DFT results

MnPbO3 (space group No. 148) by PBEsol+SOC → largest local magnetic moment (spin contribution) 2.602 Bohr magnetons, max. abs. orbital moment on a single atom 0.030 Bohr magnetons
Rb2Ag2ThS4 (space group No. 12) by rev-vdW-DF2 → CBM effective mass 0.41 m_e
Pb3CdSSe3 (space group No. 44) by GLLB-SC → CBM effective mass 0.46 m_e
Cr4Ga (space group I4/m) by PBEsol → softest optical mode frequency at q = 0 (negative if unstable) 211.6 cm^-1
SrTiO3 (space group No. 74) by r2SCAN+rVV10 → computed band gap 2.32 eV [lab value: SrTiO3 (Pm-3m): band gap 3.2 eV (bulk)]
AgHg2InSe4 (space group No. 121) by r2SCAN → E_form -0.39 eV per atom
FeCu5Pt2 (space group No. 139) by rev-vdW-DF2 (remark: not the ground state; doubtful: it includes the strain energy of another functional's geometry) → E_form -0.08 eV per atom
Pt2AgAu5 (space group I4/mmm), -1% uniaxial strain along [110] by PET-OMAD-S (machine-learned potential) → softest optical mode frequency at q = 0 (negative if unstable) 66.54 cm^-1
Ca4Bi2O (space group I4/mmm) by r2SCAN → softest optical mode frequency at q = 0 (negative if unstable) 54.73 cm^-1
CrB-type YGe, biaxial ε_∥ = +0.8%, (001) plane by LDA → DOS near E_F (about ±0.2 eV) 0.479 states/eV per atom, Fermi velocity averaged over the Fermi surface 4.682 10⁵ m/s, energy relative to the unstrained structure 1.382 meV per atom, mean in-plane normal stress in the tension-positive convention 1.528 GPa
MgMoN2 (space group P63mc) by PBEsol → density 5.755 g/cc, average nearest-neighbor distance 2.027 angstrom, cell length a 2.922 angstrom, length of lattice vector c 11.57 angstrom, mean Mg-site bond distance (CN = 4) 2.082 angstrom
In2Al3PAs4 (space group No. 119), +1.2% shear, axes [001] and [100] by PBEsol (remark: doubtful) → ε(0) 13.4
In3Ga2B2Bi7 (space group No. 160) by r2SCAN → E_form 0.34 eV per atom
Y2N (space group No. 166), keeping the In2N lattice by r2SCAN-L → computed band gap 0.00 eV
ζ′-Au5Sn, at a pressure of 10 GPa by rev-vdW-DF2 → average volume per atom 17.3 Å³/atom [lab value: Au5Sn (R32) at ambient pressure: volume 17.88 Å³/atom (diffraction)]
Fe5Ir (space group No. 12) by vdW-DF-cx → magnetic moment per atom 2.13 μ_B/atom
Ag2CdSnSTe3 (space group Cm), -1% uniaxial strain along [010] by r2SCAN+rVV10 → energy relative to the unstrained structure 0.380 meV per atom, uniaxial tensile stress (negative in compression) -0.395 GPa
GePtS3Se (space group C2/m) by PBEsol (remark: without LO-TO splitting) → top zone-centre optical mode 348 cm^-1
Co2Al2Si (space group No. 12) by r2SCAN → cell length a 6.691 angstrom, b lattice parameter 3.860 angstrom, length of lattice vector c 4.904 angstrom, density 5.243 g/cc, average nearest-neighbor distance 2.366 angstrom, mean separation ⟨d⟩ between silicon and its 6 closest neighbors 2.330 angstrom
In2GaPBi2 (space group P3m1) by WC → DOS near E_F (about ±0.2 eV) 0.127 states/eV per atom
WO3 (space group P-421m), -1.5% biaxial strain in the (100) plane by TM (remark: doubtful: the cells may differ in a second way, such as a distortion that only some of them made, so their differences needn't come from the stated change) → energy relative to the unstrained structure -3.412 meV per atom
CuAu2InSb2 (space group No. 115) by HSE06 → DOS near E_F (about ±0.2 eV) 0.244 states/eV per atom
BaMgLa2O5 (space group No. 71) by PBEsol → computed band gap 2.58 eV
Ta3NbMo2 (space group No. 123) by MS-B86bl → average volume per atom 16.9 Å³/atom